Computed values

chromium sulfide bromide, ultrathin sheet, +2.4% uniaxial strain in its plane, at right angles to a shortest lattice vector, other dimensions held by HSE06 -> total magnetic moment per atom 1.00 Bohr magnetons per atom
SnGe4SiN8 [R3m] by HSE06@PBE -> theoretical smallest direct gap 3.212 eV
tetragonal GaAl3N4 [P-4m2], at 15 GPa by PBEsol -> lattice constant a 3.053 Å, c 8.596 Å, calculated density 4.284 g/cm^3, nearest-neighbor distance averaged over all atoms 1.860 Å, minimum first-shell distance around N 1.851 Å, first-shell N bond distance (max.) 1.901 Å
cubic SnSiO3 [Pm-3m] by revPBE -> ΔEf -1.55 eV atom⁻¹
fluorite-type SiO2 [Fm-3m] by B3LYP -> theoretical smallest direct gap 4.035 eV [measured: SiO2 (P42/mnm): optical gap 8.75 eV (single crystal, 290 K, optical absorption threshold)]
orthorhombic CrCTe [Pmn21], +2% biaxial strain in the (010) plane, other dimensions held by MACE-MPA-0 (machine-learned potential) (remark: doubtful: it relaxed to a cell whose proportions differ from the given one's by over 8%) -> E_strained − E_unstrained 7.153 meV/atom, average in-plane stress (σxx + σyy)/2 (tensile > 0) 3.562 GPa
rhombohedral Ag3AsSe3 [R3c], -3% biaxial strain in the (0001) plane by PBE -> lattice strain Δd/d0 of the (0001) planes 6.046 %
rhombohedral AgIn [R-3m] by PBEsol -> near-Fermi-level density of states (DOS, window half-width ≈ 0.2 eV) 0.377 states/eV per atom
hexagonal titanium diboride, +1.12% shear strain between [0001] and [1-100] by SevenNet-0 (machine-learned potential) (remark: without LO-TO splitting) -> highest phonon wavenumber at q = 0 (without LO–TO splitting) 789 cm-1
cubic calcium fluoride [Fm-3m] by HSE06@PBE -> theoretical energy gap 9.54 eV [measured: band gap 12.0 eV (298 K)]
BaFBr [F-43m], at 4 GPa by LDA (remark: without LO-TO splitting) -> highest phonon wavenumber at q = 0 (without LO–TO splitting) 184 cm-1
trigonal Sr3NiV2O9 [P-3m1] by PBE+U -> volume 12.0 Å^3/atom
monoclinic HfGe2SiO8 [C2/m] by LDA (remark: without LO-TO splitting) -> highest phonon wavenumber at q = 0 (without LO–TO splitting) 844 cm-1
O3-sodium cobalt oxide by GW (G0W0@PBEsol) -> theoretical smallest direct gap 1.810 eV
rock-salt AgCl [Fm-3m], +1.5% uniaxial strain along [110], other dimensions held by PBEsol (remark: without LO-TO splitting) -> highest phonon wavenumber at q = 0 (without LO–TO splitting) 117 cm-1 [measured: unstrained AgCl (Fm-3m): highest zone-centre phonon 105 cm⁻¹ (290 K, far-infrared reflection)]
tetragonal PdAg3 [I4/mmm], +3% uniaxial strain along [001], other dimensions held by PET-OMat-S (machine-learned potential) (remark: without LO-TO splitting) -> highest phonon wavenumber at q = 0 (without LO–TO splitting) 157 cm-1